Computed values

Within PBE, silicon replacing antimony (Si_Sb) in monoclinic SbAs4 (No. 12) (site fraction 1/6) is found to have a density of states within about 0.4 eV of the Fermi level of 0.166 states/eV per atom. tetragonal Sr2ZrTiO6 (No. 87) was studied in PET-OMAD-S (machine-learned potential), where its volume equals 12.7 Å³ per atom. the rhombohedral AlBiO3(11-20) surface (No. 148) (t_film = 5.0 Å) was studied in SevenNet-0 (machine-learned potential), where its surface energy equals 0.61 J/m². A neutral C-on-Ge antisite in GeSi2C2Sn (P3m1) (24-atom cell) was studied in PBEsol, where its mean outward shift of the defect site's first shell of neighbours equals -0.256 Å and its largest shift of a host atom equals 0.281 Å. Within PET-MAD-S 1.6 (machine-learned potential), CdHgZnTe3 (P1) is found to have a formation energy of -0.46 eV per atom. the chalcopyrite CuInS2(110) surface (t_film = 9.7 Å) was studied in HSE03, where its calculated smallest direct gap equals 1.496 eV. Experimentally, bulk CuInS2 (I-42d) has a band gap of 1.53 eV (bulk). Within r2SCAN+rVV10, KNaInAl (I-4m2) (remark: doubtful: it includes the strain energy of another functional's geometry) is found to have an energy of mixing from Na2InAl and K2InAl in the F-43m structure of 30.89 meV/atom. Within r²SCAN, rhombohedral Ta2NbN3 (No. 155) is found to have a volume of 10.8 Å³ per atom. Within EAM (force field), monoclinic W2Mo5 (No. 12) is found to have a bulk modulus of 297 GPa. A neutral Li interstitial in WMoSe4 (P-6m2) (24-atom cell) was studied in HSEsol, where its calculated widest gap near the Fermi level equals 0.893 eV, its calculated gap between filled and empty levels equals 0.000 eV and its largest spin moment on one atom equals 0.428 μB. Experimentally, Mo0.5W0.5Se2 (monolayer, P63/mmc) has an optical gap of 1.65 eV (monolayer, 12 K, photoluminescence). An isolated sheet of monoclinic BiSbSeTe2 (No. 12) (2 ML) was studied in r2SCAN+D3(BJ), where its electron affinity equals 4.42 eV. the CuAu-type NaBi(110) surface (t_film = 14.4 Å) was studied in r2SCAN+D4 (remark: doubtful: it includes the strain energy of another functional's geometry), where its surface energy equals 0.35 J/m². Within PBE, the trigonal ZrTa2C3(10-10) surface (No. 164) (t_film = 8.3 Å) (remark: doubtful: it includes the strain energy of another functional's geometry) is found to have a surface energy of 3.68 J/m². S substituting for I (4-fold site) in Li4SrSe2I2 (P4/mmm) (1 in 8) was studied in RPBE+D3, where its net spin moment of the cell equals 0.924 μB and its largest spin moment on one atom equals 0.257 μB. Within PBE, the tetragonal Fe2CoPd(110) surface (No. 123) (t_film = 5.8 Å) is found to have a net magnetic moment of 1.99 μB per atom. trigonal InAl2Sb3 (No. 156) was studied in PBE0@PBE, where its calculated smallest direct gap equals 1.733 eV. the rhombohedral Zn5S3Se2(11-20) surface (No. 160) (t_film = 5.8 Å) was studied in PBE, where its electron affinity equals 3.29 eV. Within HSE06@PBE, a sheet of PbSe is found to have an ionization potential of 4.64 eV. orthorhombic Ga4AlAs5 (No. 44) was studied in HSE06@PBE, where its calculated band gap equals 1.39 eV. Experimentally, Al0.2Ga0.8As (alloy, F-43m) has a band gap of 1.7 eV (film, host layers of quantum well solar cell). A neutral P vacancy (site 1 of 5) in Ga2Al3P5 (Cm) (30-atom cell, from the pure elements) was studied in MACE-MPA-0 (machine-learned potential), where its formation energy equals 2.99 eV. Within PBEsol, orthorhombic BiNbO4 (No. 31) is found to have a density of 7.298 g/cm³, a mean distance to the nearest neighbour of 2.044 Å, a lattice constant a of 3.215 Å, a lattice constant b of 11.37 Å, a lattice constant c of 4.556 Å and a mean distance from Nb to its 6 nearest neighbours of 2.017 Å. In the lab, BiNbO4 (phase not stated) shows a density of 7.297 g/cm³ (from XRD lattice parameters). Within optB88-vdW, zinc replacing gallium (Zn_Ga) in rhombohedral InGaSe2 (No. 160) (site fraction 1/7) (remark: doubtful: it includes the strain energy of another functional's geometry) is found to have a substitution energy of 0.51 eV. The (111) surface of diamond (C) (hydrogen-terminated film, 4.1 Å thick) was studied in PBE, where its electron affinity equals 0.31 eV. A (001) surface slab of BaCl2 (around 9 angstroms thick, outermost chlorine swapped out for iodine) was studied in r2SCAN+D4, where its electron affinity equals 1.94 eV.